Q: What does HSE06 hybrid DFT give for D019 WCo3 (space group P63/mmc) (under biaxial strain of -3% in the (0001) plane, other dimensions fixed)?
A: The calculated bandgap is 0.00 eV.

Q: What does RS-DDH give for copper(II) metasilicate (space group Pmma) (biaxially strained by +0.5% in the (001) plane) (remark: not the ground state)?
A: The calculated bandgap is 4.67 eV.
Experiment gives unstrained CuSiO3 (dehydrated dioptase, R-3) a band gap of 3.52 eV (powder, 300 K, UV-VIS reflectance).

Task: estimate the GGA-PBEsol result for AgBa2TlI6 (space group R3) (in the KBa2TlI6 lattice).
Answer: calculated bandgap 2.93 eV

Q: What does TPSS give for SrIn5 (space group P6/mmm) (under +3.38% shear between [11-20] and [0001])?
A: The calculated bandgap is 0.00 eV.

Q: What does r2SCAN meta-GGA give for PbSi5C6 (space group Pmm2)?
A: The calculated bandgap is 1.04 eV.

Task: estimate the DFT-LDA result for Ba2TiZrO6 (space group Amm2).
Answer: calculated bandgap 2.76 eV
Experiment gives Ba2TiZrO6 (alloy, Pm-3m) a band gap of 3.3 eV (diffuse reflectance).

Q: What does HSE12s give for copper selenophosphate (space group P-43m)?
A: The calculated bandgap is 0.00 eV.
In the lab, Cu3PSe4 (Pmn21) shows a band gap of 1.4 eV (powder, 295 K, diffuse reflectance).

Q: What does HSE06 hybrid DFT give for RbK4AgSb2 (space group R-3m)?
A: The calculated bandgap is 1.29 eV.

Q: What does HSE06 hybrid DFT give for In4AlSb3P2 (space group Cm) (+0.5% biaxial strain in the (001) plane)?
A: The calculated bandgap is 0.72 eV.

Task: estimate the r2SCAN+SOC result for RbNaBr2 (space group R-3m).
Answer: calculated bandgap 4.61 eV

Q: What does HSE06 hybrid DFT give for delafossite PtCoO2 (under +2.25% shear between [0001] and [11-20])?
A: The calculated bandgap is 0.00 eV.
When unstrained PtCoO2 (delafossite 3R, R-3m) is measured, the band gap is 0 eV (metallic, no gap).

Task: estimate the HSE03 result for CuSeO3 (space group P-1) (at 8 GPa) (remark: not the ground state).
Answer: calculated bandgap 2.56 eV
In the lab, CuSeO3 (phase not stated) at ambient pressure shows a band gap of 3.9 eV.